First-principles data

Bi in Fm-3m
functional: r2SCAN
cell volume per atom: 31.3 Å^3/atom
experiment: Bi (R-3m): volume = 35.39 Å³/atom (diffraction)